Computed values

Within LDA, CuCdHgAs₂O₈ in No. 1 is found to have a net magnetization of 0.00 Bohr magnetons per atom.
Within MS1, Cs₃Rb₃Au₄I₂ in No. 12 is found to have a calculated band gap Eg of 3.12 eV.
Rh3Pt3Au2Zn4 in I4/mmm (-2.4% uniaxial strain along [001], other dimensions held) was studied in r2SCAN+SOC, where its density of states within about 0.4 eV of the Fermi energy equals 0.635 states/eV per atom.
Within r²SCAN, Cd₂HgTe₃ in No. 156 is found to have a wavenumber of the lowest-lying optical phonon at the Brillouin zone centre (negative if imaginary) of 20.94 cm^-1, an average κL at 300 K of 1.799 W/(m K), a phonon thermal conductivity κph in the plane normal to c at 300 K of 1.885 W/(m K), a κL along the c axis at 300 K of 1.627 W/(m K) and an isotropic average of the lattice thermal conductivity tensor at 300 K in the absence of isotopic disorder of 1.811 W/(m K).
Within PET-OMAD-S (machine-learned potential), LiY₄Zn₂Al in No. 166 is found to have a formation enthalpy of -0.27 eV per atom.
Cu₂PbGeCl₆ in No. 148 was studied in HSE06, where its formation enthalpy equals -0.85 eV per atom.
Within HSE06, SrMgZnAl in No. 216 (at 1.5 GPa) is found to have a calculated band gap Eg of 0.00 eV.
Within HSE06+BSE, GeF₄ in No. 217 (at 1 GPa) is found to have a binding energy Eb of the lowest-energy direct exciton of 3.324 eV, an energy of the first bright exciton of 5.671 eV and a n(589 nm) with excitonic effects of 1.445.
Within PBEsol, ordered InAs₀.₂₅Sb₀.₇₅ in No. 156 (remark: without LO-TO splitting) is found to have a top zone-centre optical mode of 203 cm^-1.
L10 VPt (+1.5% biaxial strain in the (100) plane) was studied in HSE12s, where its density of states within about 0.2 eV of the Fermi energy equals 0.455 states/eV per atom, its ⟨vF⟩ equals 6.693 10⁵ m/s, its elastic strain energy equals 12.45 meV per atom and its ⟨σ∥⟩ (tension positive) equals 9.470 GPa.
V₅Os in No. 65 was studied in HSE06, where its mean atomic volume equals 13.0 A^3/atom.
Within mBEEF, C15 TaV2 in Fd-3m is found to have a density of states within about 0.2 eV of the Fermi energy of 1.446 states/eV per atom.
Within PBEsol, Zn2CdHgSe4 in I-42m is found to have a mean atomic volume of 25.2 A^3/atom.
Within HSE06, MgLa₂HfO₆ in No. 148 is found to have a formation enthalpy of -3.44 eV per atom.
ordered RbCl₀.₂₅Br₀.₇₅ in No. 221 (+2.4% uniaxial strain along [110], other dimensions held) was studied in HSE06, where its calculated direct gap Eg,dir equals 5.442 eV, its elastic strain energy equals 1.537 meV per atom and its uniaxial stress (tension positive) equals 0.488 GPa.
CuAl₅ in No. 164 was studied in r²SCAN, where its crystal density equals 3.635 g/cm3, its average nearest-neighbour interatomic distance equals 2.693 angstrom, its length of lattice vector a equals 2.809 angstrom, its length of lattice vector c equals 13.27 angstrom and its mean bond length between the Cu site and its 12 nearest neighbours equals 2.693 angstrom.
Within HSE06, CoPt3 in Pm-3m is found to have a net magnetization of 0.86 Bohr magnetons per atom. In experiments on it, the saturation moment per atom is 0.61 μB.
Within PBE0, GaBNAs in No. 187 (at 0.5 GPa) is found to have a calculated direct gap Eg,dir of 1.191 eV.
Within SevenNet-0 (machine-learned potential), SrSnCl₆ in No. 225 is found to have a K0 of 19 GPa.
Within PBEsol+D3(BJ), Rb2Li2ZnCdSe4 in C222 is found to have a formation enthalpy of -1.13 eV per atom.
PdPt₂Bi₂ in No. 166 was studied in r²SCAN, where its crystal density equals 14.21 g/cm3, its average nearest-neighbour interatomic distance equals 2.758 angstrom, its length of lattice vector a equals 4.199 angstrom, its length of lattice vector c equals 21.00 angstrom and its mean bond length between the Bi site and its 6 nearest neighbours equals 2.812 angstrom.
Hg₂Zn₃Se₄Te in No. 160 was studied in PBEsol, where its mean atomic volume equals 25.8 A^3/atom.
Within HSE12s, BaAu₂Sn₂ in No. 139 is found to have a mean atomic volume of 26.6 A^3/atom. As measured, BaAu2Sn2 (P4/nmm) has a volume of 25.76 Å³/atom (273 K, diffraction).
B8 BaO was studied in r²SCAN, where its mean atomic volume equals 20.5 A^3/atom.